DFT results

With r2SCAN meta-GGA, we obtain for YFeC2 [Cc] a DOS within ~0.2 eV of E_F of 0.481 states/eV per atom.
With PBEsol+SOC, we obtain for L12 VIr3 a DOS within ~0.2 eV of E_F of 0.593 states/eV per atom.
With r2SCAN+SOC, we obtain for Nb4Ta3Mo2 [P-3m1] (at 6 GPa) (remark: doubtful) a DOS within ~0.2 eV of E_F of 0.959 states/eV per atom.
In experiments on TiAu (Pmma), the ordered moment is 0.15 μB (for Ti, at 2 K, by neutron diffraction, on a polycrystal). Calculations on B2 TiAu (P = 2.5 GPa) with DFT-LDA yield a DOS within ~0.2 eV of E_F of 1.659 states/eV per atom, a mean carrier speed at the Fermi energy of 2.801 10⁵ m/s and a maximum local spin moment of 0.000 μ_B.
With r2SCAN meta-GGA, we obtain for trigonal Re2SSe3 [No. 156] a DOS within ~0.2 eV of E_F of 0.941 states/eV per atom.
With MS-PBEl, we obtain for orthorhombic NbPt3 [No. 59] ((001) biaxial strain, ε = -0.5%) a DOS within ~0.2 eV of E_F of 0.608 states/eV per atom.
Calculations on tetragonal MnCo2Ni [No. 119] with r2SCAN meta-GGA yield a DOS within ~0.2 eV of E_F of 0.779 states/eV per atom, a mean carrier speed at the Fermi energy of 3.194 10⁵ m/s, a spin polarisation near the Fermi level of -61.04 % and a maximum local spin moment of 3.532 μ_B.
With r2SCAN meta-GGA, we obtain for Sb2RuFeO6 [Cm] (-4.5% uniaxial strain along [100], other dimensions held) a DOS within ~0.2 eV of E_F of 0.273 states/eV per atom, a spin polarisation near the Fermi level of -99.44 %, a maximum local spin moment of 4.050 μ_B, an energy relative to the unstrained structure of 13.45 meV/atom and a longitudinal stress in uniaxial tension (+) or compression (−) of -7.086 GPa.
When CoNi3 (alloy, Fm-3m) is measured, the ordered moment is 1.9 μB (for Co, neutron diffuse scattering). With optB88-vdW, we obtain for tetragonal CoNi3 [No. 139] a DOS within ~0.2 eV of E_F of 1.356 states/eV per atom, a spin polarisation near the Fermi level of -77.49 % and a maximum local spin moment of 1.667 μ_B.
Calculations on Ru2CoAl4 [R-3m] with DFT (PBEsol) yield a DOS within ~0.2 eV of E_F of 0.508 states/eV per atom, a G_H of 65.48 GPa, a Hill-averaged Young's modulus of 173.8 GPa, a single-crystal elastic constant C11 of 272.4 GPa, a single-crystal elastic constant C12 of 126.0 GPa and a single-crystal elastic constant C13 of 108.2 GPa.
With r2SCAN meta-GGA, we obtain for hexagonal Pd2Au3AgIn3 [No. 189] (remark: doubtful) a DOS within ~0.2 eV of E_F of 0.320 states/eV per atom.
Calculations on TiMo4Al [C2/m] (+1.5% uniaxial strain along [001], other dimensions held) with DFT (PBEsol) yield a DOS within ~0.2 eV of E_F of 0.837 states/eV per atom, an energy relative to the unstrained structure of 3.205 meV/atom and a longitudinal stress in uniaxial tension (+) or compression (−) of 4.771 GPa.